First-principles data

Calculations on Zn4Al3InN4O4 (P1) with r²SCAN yield an onset of strong absorption (10 per μm) of 3.707 eV, a reflectance at 589 nm of 15.17 %, a refractive index at 589 nm of 2.276, an extinction coefficient at 589 nm of 0.012, a refractive index at 193 nm of 2.256 and an extinction coefficient at 193 nm of 0.774.
With r²SCAN, we obtain for Mg4Pt2Ag (R-3m) a lattice constant a of 4.510 Å, a lattice constant c of 21.45 Å, a density of 7.848 g/cm³, a mean distance to the nearest neighbour of 2.685 Å and a shortest distance between two atoms of 2.663 Å.
With r2SCAN-L, we obtain for neutral interstitial neon (Ne$_{\mathrm{i}}$) in Mg$_{3}$Pt$_{3}$In$_{2}$ (P6$_{3}$/mcm, hexagonal) (32-atom cell, from the pure elements) (remark: doubtful: it includes the strain energy of another functional's geometry) a formation energy of 1.45 eV.
With HSE06, we obtain for a neutral aluminum-on-tantalum antisite (AlTa) in TaAl$_{7}$ (Fm$\bar{3}$m, cubic) (64-atom cell) a density of states within about 0.4 eV of the Fermi level of 0.465 states/eV per atom.
Calculations on a neutral tungsten-on-rhodium antisite (WRh) (site 2 of 3) in WRh$_{3}$ (C2/m, monoclinic) (32-atom cell) with SOGGA yield a density of states within about 0.4 eV of the Fermi level of 0.754 states/eV per atom.
With r²SCAN, we obtain for LiF (Fm-3m) a volume of 7.9 Å³ per atom. Measurements on LiF (Fm-3m) find a volume of 8.17 Å³/atom (diffraction).
With rMGGAC, we obtain for an arsenic atom occupying a selenium lattice site (AsSe) in 2H-niobium(IV) selenide (1 in 16) (remark: doubtful: the cells may differ in a second way, such as a distortion that only some of them made, so their differences needn't come from the stated change) a density of states within about 0.4 eV of the Fermi level of 0.648 states/eV per atom.
With PBEsol+DMFT, we obtain for an iron atom occupying a platinum lattice site (FePt) in IrPtCuAl (F$\bar{4}$3m, cubic) (1 in 8) a largest lasting moment of a d shell in the paramagnet of 2.633 μB and a largest instantaneous moment of a d shell of 2.815 μB.
With r2SCAN+SOC, we obtain for neutral interstitial hydrogen (H$_{\mathrm{i}}$) in CdZn$_{7}$SeTe$_{7}$ (Pm, monoclinic) (32-atom cell, from the pure elements) (remark: doubtful: it includes the strain energy of another functional's geometry) a formation energy of 2.26 eV.
With HISS, we obtain for the (001) InAlSe$_{2}$ surface (C2/c, monoclinic) (9.8 Å film) an ionization energy of 5.47 eV.
Calculations on La$_{2}$NiAl$_{4}$Ge$_{2}$ (I4/mmm, tetragonal) with PET-OMat-S (machine-learned potential) yield a bulk modulus of 71 GPa.
With HISS, we obtain for a thin film exposing the (0001) face of NbNi$_{3}$ (about 13 Å thick) a calculated band gap of 0.00 eV.